First-principles data

According to r2SCAN+D3(BJ), Ag15P4S16Cl3 (space group I-43d) (+1.5% biaxial strain in the (110) plane) (remark: doubtful: the cells may differ in a second way, such as a distortion that only some of them made, so their differences needn't come from the stated change) has a calculated band gap of 1.7 eV. According to GFN1-xTB (tight binding), CuAu-ordered Ga2PAs (space group P-4m2) has a volume of 23 Å³ per atom. At the rVV10 level, C6F15P (space group R-3) (P = 3 GPa) shows a volume of 11 Å³ per atom. When C6F15P (R-3) at ambient pressure is measured, the volume is 12.85 Å³/atom (100 K, diffraction). According to DFT (PBEsol), Fe2C (space group I4/mcm) (P = 4 GPa) has a volume of 8 Å³ per atom. At the DFT (PBEsol) level, Ti3NiS6 (space group R-3) (uniaxial strain ε = +1.5% along [1-100]) shows a density of states within about 0.2 eV of the Fermi level of 0.364 states/eV per atom, an energy relative to the unstrained cell of 1.601 meV/atom and a uniaxial stress, positive in tension of 2.280 GPa. According to r2SCAN-L, ZrSe3 (space group P21/m) (biaxial ε∥ = +3%, (001) plane) has a median energy of the optical transitions of 4.135 eV. At the DFT (PBEsol) level, Ag12Zn3Sn (space group P4/mmm) shows a density of states within about 0.4 eV of the Fermi level of 0.260 states/eV per atom. At the r2SCAN meta-GGA level, In5N4As (space group R3m) shows a calculated band gap of 0.0 eV. At the r2SCAN meta-GGA level, Zn4SSe2Te (space group C222) shows a calculated band gap of 1.8 eV. At the r2SCAN meta-GGA level, Rb2Na2Pb4SbAs3 (space group Cm) (biaxial ε∥ = +2%, (001) plane) shows a volume of 34 Å³ per atom. At the TASK level, W2VSe6 (space group C2/m) shows a net magnetic moment of 0.1 μB per atom. According to OFR2, TaTiRu2 (space group Pmma) (biaxial ε∥ = +1%, (010) plane) has a density of states within about 0.2 eV of the Fermi level of 0.627 states/eV per atom. According to r2SCAN+D3(BJ), α-CF4 (space group C2/c) (at 4 GPa) has a volume of 10 Å³ per atom. Experiment gives CF4 (C2/c) at ambient pressure a volume of 13.28 Å³/atom (diffraction). According to HSE06+D3(BJ), C8H6Te2 (space group P21/c) has a calculated band gap of 2.6 eV. At the r2SCAN+D3(BJ) level, C8H5NiS5 (space group P21) (P = 6 GPa) shows a lowest optical phonon at the zone centre (negative if imaginary) of 37.52 cm⁻¹. According to v2-sregTM, TiRu4Ge3 (space group Pmmm) has a density of states within about 0.2 eV of the Fermi level of 0.201 states/eV per atom.